zinc-blende gallium nitride in F-43m by DFT-PBE → mean atomic volume 12 Å³/atom [experimental value: GaN (P63mc): volume = 11.52 Å³/atom (diffraction)]
Si2COS in Cc by DFT-PBE → mean atomic volume 16 Å³/atom
InAl2N3 in Cmc21 by DFT-PBE → mean atomic volume 12 Å³/atom
Al1 As1 Ga1 In2 P3 in Cm by DFT-PBEsol → mean atomic volume 23 Å³/atom
MnFeNi6 in P4/mmm by DFT-PBEsol → mean atomic volume 11 Å³/atom
BaTiO3 in Pm-3m by DFT-PBE → mean atomic volume 13 Å³/atom [experimental value: volume = 12.86 Å³/atom (diffraction)]
Hf1 N8 Nb4 Zr3 in P-6m2 by DFT-PBEsol → mean atomic volume 11 Å³/atom
Fe2 Mn1 Si1 in Fm-3m by DFT-PBEsol → mean atomic volume 11 Å³/atom [experimental value: volume = 10.92 Å³/atom (diffraction)]
ordered Ge<sub>0.5</sub>Sn<sub>0.5</sub>O<sub>2</sub> in Cmmm by rigid-ion Morse (force field) → mean atomic volume 11 Å³/atom
GeSiO4 in C2221 by DFT-PBEsol → mean atomic volume 14 Å³/atom
Sb2 Se2 Te1 in R3m by PBE+D3(BJ) → mean atomic volume 28 Å³/atom [experimental value: volume = 28.79 Å³/atom (diffraction)]
Al1 Co2 Ni1 in I4/mmm by DFT-PBE → mean atomic volume 11 Å³/atom
VPO<sub>5</sub> (vanadyl phosphate) in C2/m by PBE+U → mean atomic volume 12 Å³/atom [experimental value: VPO5 (Pnma): volume = 11.87 Å³/atom (diffraction)]
Ni1 W2 in I4/mmm by DFT-PBEsol → mean atomic volume 14 Å³/atom
In1 La1 Pt1 in P-62m by MACE-MPA-0 (machine-learned potential) → mean atomic volume 24 Å³/atom
C1 N1 Ti3 W1 in C2 by DFT-r2SCAN → mean atomic volume 13 Å³/atom
wurtzite indium arsenide in P6<sub>3</sub>mc by DFT-r2SCAN → mean atomic volume 29 Å³/atom [experimental value: InAs (F-43m): volume = 27.79 Å³/atom (diffraction)]
Lu1 Nb1 O8 Si2 in I-4m2 by DFT-PBE → mean atomic volume 11 Å³/atom
Mo1 S2 Se2 W1 in Cm by r2SCAN+D3(BJ) → mean atomic volume 19 Å³/atom
Ga1 In3 P3 Sb1 in R3m by DFT (LDA) → mean atomic volume 25 Å³/atom
CsLiBr2 in P4/nmm by DFT-PBE → mean atomic volume 35 Å³/atom
Ni2CuSn in Ama2 by DFT-PBEsol → mean atomic volume 13 Å³/atom [experimental value: Ni2CuSn (Fm-3m): volume = 13.05 Å³/atom (diffraction)]
S4 Sn1 Zr1 in P2/m by PET-OMat-S+D3(BJ) (machine-learned potential) → mean atomic volume 22 Å³/atom
K3RbNi2O4 in Amm2 by DFT-PBE → mean atomic volume 22 Å³/atom
Hg1 Pb1 Se1 Sn2 Te3 in Amm2 by DFT (LDA) → mean atomic volume 29 Å³/atom
ilmenite-type LiNbO3 in R-3 by SevenNet-l3i5 (machine-learned potential) → mean atomic volume 12 Å³/atom [experimental value: volume = 11.26 Å³/atom (diffraction)]
CuPt-ordered Ga2AsSb in R3m by DFT-PBE → mean atomic volume 27 Å³/atom
MoN in P63/mmc by DFT-PBE → mean atomic volume 10 Å³/atom [experimental value: MoN (P63mc): volume = 10.01 Å³/atom (diffraction)]
bcc indium by DFT-PBEsol → mean atomic volume 26 Å³/atom [experimental value: In (I4/mmm): volume = 25.49 Å³/atom (diffraction)]
Mg2STe in P3m1 by DFT-PBEsol → mean atomic volume 28 Å³/atom
zinc-blende tin carbide by DFT-r2SCAN → mean atomic volume 16 Å³/atom
A15 Nb<sub>3</sub>Ga by DFT-PBE → mean atomic volume 17 Å³/atom [experimental value: volume = 17.21 Å³/atom (diffraction)]